Computed values

[r²SCAN] Hf1 Nb2 O7 (C2/c, No. 15): theoretical band gap = 3.4 eV
[r²SCAN] Cu1 Li3 Mn4 P4 (P4̄2m, No. 111): bulk modulus = 63 GPa
[r2SCAN+rVV10] Al1 In1 Nb1 Te5 (P1̄, No. 2) (remark: the magnetic order is undecided): largest atomic moment = 0.64 μB, magnetisation = 0.04 T, size of the spin polarisation at Fermi level = 40 %, lead of parallel spins over the best other order = 0.0 meV per magnetic atom
[GGA-PBEsol] B16 Rh9 Sc5 Y4 Zr2 (P6/mmm, No. 191): density = 6.93 g/cm³, energy above competing phases = 40 meV/atom, states at Fermi level = 0.41 per eV per atom
[HSE06] Er1 O9 Ru3 (P3̄m1, No. 164) (remark: 4f levels left out): theoretical band gap = 2.0 eV
[r2SCAN+U] Cr1 O6 Pt2 Ti1 (Cmmm, No. 65): energy of formation = -1.7 eV/atom
[r2SCAN+U] Cu8 O23 Sr16 (P1̄, No. 2): energy of formation = -2.4 eV/atom
[r²SCAN] Mn1 Ni1 Si1 (P6̄2m, No. 189): energy of formation = -0.5 eV/atom
[r²SCAN] CaCu5-type LaNi5 (P6/mmm): energy of formation = -0.2 eV/atom; vs measured: formation enthalpy -159.1 kJ/mol (298 K, HCl solution calorimetry)
[r²SCAN] Ba2 N1 O3 Re1 (Immm, No. 71): energy of formation = -2.1 eV/atom
[r²SCAN] C3 Mg4 Se1 Y2 (P2₁/m, No. 11): net moment = 0.0 μB/atom
[r2SCAN (on a learned potential's structures, which DFT didn't relax again where its forces were small, with any size correction from that potential's own relaxations)] CuTiTaO5 (P21), ion: Cu, by: vacancy, directions: 1: migration barrier for Cu by vacancies along the easiest path = 0.51 eV
[r²SCAN] O5 Sr3 Zr1 (Pmc2₁, No. 26): net moment = 0.0 μB/atom
[r²SCAN] sodium metaniobate (NaNbO₃) (Pbcm, No. 57): electronic permittivity by r2SCAN = 3.34
[r²SCAN] Cu2 O2 Zn1 (Pna2₁, No. 33): volume = 12 Å³/atom
[r²SCAN] BaNiC2 (P4/mmm): energy of formation = -0.1 eV/atom
[r2SCAN+rVV10] AgZnBSe3 (I212121): density = 5.80 g/cm³, energy above competing phases = 42 meV/atom, cohesive energy = 3.56 eV/atom
[r²SCAN] alpha-moly disilicide (I4/mmm, No. 139): density = 6.30 g/cm³, energy above competing phases = -149 meV/atom, cohesive energy = 5.46 eV/atom, states at Fermi level = 0.07 per eV per atom; vs measured: density 6.24 g/cm³ (C11, tetragonal, X-ray)
[r²SCAN] As1 Cu1 F7 Sr1 (P2₁/c, No. 14): energy of formation = -2.7 eV/atom
[r²SCAN] Ir1 Mn2 Pd5 (P4/mmm, No. 123): density = 11.82 g/cm³, energy above competing phases = 79 meV/atom, cohesive energy = 4.53 eV/atom, states at Fermi level = 0.85 per eV per atom
[r²SCAN] Al1 B3 Ga2 (P3̄m1, No. 164): volume = 11 Å³/atom
[r²SCAN] B4 Be1 Nb2 Si1 V5 (P4/mcc, No. 124), (103) face: work function = 4.3 eV
[r2SCAN+U] NiCO3 (R-3c): bulk modulus = 146 GPa; vs measured: bulk modulus 131 GPa (calcite structure, powder, 300 K, high-pressure energy-dispersive XRD)
[r2SCAN+rVV10] Hf8 Mo8 Te35 (P3̄, No. 147), without spin polarization: density = 7.37 g/cm³, cohesive energy = 4.29 eV/atom